[PBE+D3(BJ)] ordered Mg0.25Zn0.75Se (I-42m, #121): hole conductivity effective mass (directional harmonic mean) = 0.297 mₑ
[PBEsol] NaMgGe (P4/nmm, #129) (remark: doubtful: the cell is unstable against strain in DFT): C11 = 14.83 GPa, C12 = 44.44 GPa, C13 = 23.91 GPa, C33 = 48.90 GPa, C44 = 15.57 GPa
[r2SCAN0] H2CdO2 (P-3m1, #164), biaxially strained by -0.8% in the (0001) plane: theoretical band gap = 4.38 eV [measured: H2CdO2 (P-3m1): band gap 4.45 eV (nanostructure, 40 nm, optical absorption)]
[optB88-vdW] zinc-blende ZnO, under biaxial strain of +2.25% in the (001) plane, other dimensions fixed: strain-induced change in total energy = 9.559 meV per atom, ⟨σ_∥⟩ (tension positive) = 5.374 GPa
[LDA] TiSiC2 (P3m1, #156), [0001] axis strained uniaxially by -2%: electron band mass = 0.23 mₑ
[PBEsol] B2 YZn (Pm-3m), +2% biaxial strain in the (001) plane, other dimensions held: intrinsic resistivity at 300 K = 62.2 micro-ohm cm [measured: unstrained YZn (β' (ordered beta-brass type), Pm-3m): resistivity 30 μΩ cm (single crystal, 298 K, approximate value)]
[PBEsol] TiAgGa2 (P-6m2, #187): average DOS within approximately ±0.2 eV of the Fermi level = 0.535 states/eV per atom, average Fermi velocity = 3.724 10⁵ m/s, isotropic shear modulus μ (Hill approximation) = 57.20 GPa, isotropic Young's modulus in the Voigt–Reuss–Hill (VRH) scheme = 146.9 GPa, C11 = 172.5 GPa, C12 = 72.01 GPa
[PBEsol on HSE06 bands + SOC] InBPSb (R3m, #160): directionally averaged electron mobility at 300 K = 284.0 cm2/V·s, μ_e,ab (300 K) = 261.6 cm2/V·s, electron mobility μ_e in the c direction at 300 K = 328.7 cm2/V·s, average electron mobility μ_e parallel to the strain plane at 300 K = 261.6 cm2/V·s, μ_n (300 K, normal to strain plane) = 328.7 cm2/V·s, hole mobility μ_h at 300 K (averaged over directions) = 901.6 cm2/V·s
[PBEsol] InGaAl2P4 (P-42m): aggregate shear-wave velocity V_S = 3.499 km s⁻¹, θ_D from elastic constants = 417.2 K
[PBE] antifluorite Na2Se, under 3 GPa: theoretical band gap = 2.40 eV
[PET-OMAD-S (machine-learned potential)] MgAlSi (P4/nmm, #129) (remark: without LO-TO splitting): maximum zone-center phonon frequency (no LO-TO splitting) = 344 cm^-1
[LDA] Al3NP2 (P3m1, #156): isotropic shear modulus μ (Hill approximation) = 49.96 GPa, isotropic Young's modulus in the Voigt–Reuss–Hill (VRH) scheme = 129.6 GPa, C11 = 170.0 GPa, C12 = 69.82 GPa, C13 = 61.88 GPa, C33 = 241.9 GPa